{"compound": "K5H4F", "space_group": "No. 166", "method": "vdW-DF", "V/N [Å³ per atom]": 23}
{"compound": "corundum-type diindium trioxide", "space_group": "No. 167", "method": "HSE", "V/N [Å³ per atom]": 13, "expt.": "volume 12.61 Å³/atom (diffraction)"}
{"compound": "Na2LiRhH6", "space_group": "P-3m1", "method": "r²SCAN", "V/N [Å³ per atom]": 12}
{"compound": "SnAg2SrS3Se", "space_group": "No. 1", "system": "ε_[010] = -0.75%, uniaxial", "method": "optPBE-vdW", "V/N [Å³ per atom]": 26}
{"compound": "intermetallic Ta3W2Mo3", "space_group": "No. 47", "system": "(001) plane strained biaxially by -1%", "method": "MACE-MPA-0 (machine-learned potential)", "V/N [Å³ per atom]": 16}
{"compound": "intermetallic HfLi4Zn", "space_group": "No. 216", "method": "PET-OMat-S (machine-learned potential)", "V/N [Å³ per atom]": 16}
{"compound": "Bi4As3Se", "space_group": "Pm", "method": "r²SCAN", "V/N [Å³ per atom]": 28}
{"compound": "barium nickel trioxide", "space_group": "No. 186", "method": "PET-OMAD-S (machine-learned potential)", "remark": "doubtful", "V/N [Å³ per atom]": 13, "expt.": "volume 13.20 Å³/atom (diffraction)"}
{"compound": "2H-tantalum disulphide", "space_group": "No. 194", "system": "(0001) plane strained biaxially by -0.5%", "method": "r²SCAN+D3(BJ)", "V/N [Å³ per atom]": 19, "expt.": "unstrained TaS2 (P63/mmc): volume 19.18 Å³/atom (diffraction)"}
{"compound": "AgCu5P", "space_group": "P4/mmm", "system": "-1.2% biaxial strain in the (100) plane", "method": "GGA-PBEsol", "V/N [Å³ per atom]": 13}
{"compound": "CCl2F3I", "space_group": "Cmce", "method": "SevenNet-l3i5+D3(BJ) (machine-learned potential)", "remark": "doubtful: it relaxed to a cell whose proportions differ from the given one's by over 8%", "V/N [Å³ per atom]": 21}
{"compound": "fluorite-type plumbic oxide", "method": "r²SCAN", "V/N [Å³ per atom]": 13, "expt.": "PbO2 (P42/mnm): volume 13.87 Å³/atom (diffraction)"}
{"compound": "intermetallic FeNi9Cu2", "space_group": "No. 123", "system": "ε_[001] = -1.2%, uniaxial", "method": "PET-OMat-S (machine-learned potential)", "V/N [Å³ per atom]": 11}
{"compound": "modified spinel dimagnesium silicate", "system": "under 5 GPa", "method": "r²SCAN", "V/N [Å³ per atom]": 9, "expt.": "Mg2SiO4 (Imma) at ambient pressure: volume 9.61 Å³/atom (diffraction)"}
{"compound": "Ta4AuC2Bi", "space_group": "No. 187", "method": "GGA-PBEsol", "V/N [Å³ per atom]": 15}
{"compound": "intermetallic FeCoNi3", "space_group": "No. 44", "method": "GGA-PBEsol", "V/N [Å³ per atom]": 11}
{"compound": "intermetallic TiTaRe4", "space_group": "No. 216", "method": "r²SCAN", "V/N [Å³ per atom]": 16}
{"compound": "intermetallic Ru5RhPt2", "space_group": "No. 156", "system": "ε_[11-20] = +1.5%, uniaxial", "method": "r²SCAN", "V/N [Å³ per atom]": 14}
{"compound": "FeNi5", "space_group": "Cmmm", "method": "EAM (force field)", "V/N [Å³ per atom]": 11}
{"compound": "Sn2Ca4S3O5", "space_group": "No. 6", "system": "(001) plane strained biaxially by +0.5%", "method": "HSE", "V/N [Å³ per atom]": 18}
{"compound": "InCs2Br4Cl", "space_group": "No. 107", "method": "PET-OMat-S (machine-learned potential)", "V/N [Å³ per atom]": 43}
{"compound": "intermetallic Pt7Cu", "space_group": "No. 225", "method": "EAM (force field)", "V/N [Å³ per atom]": 14, "expt.": "volume 14.77 Å³/atom (diffraction)"}
{"compound": "InCuSi2O6", "space_group": "No. 146", "system": "(0001) plane strained biaxially by +1%", "method": "r²SCAN", "V/N [Å³ per atom]": 10}
{"compound": "Co2AlSi2 (cobalt aluminum silicide)", "space_group": "No. 164", "system": "(0001) plane strained biaxially by -1%", "method": "r²SCAN", "V/N [Å³ per atom]": 12}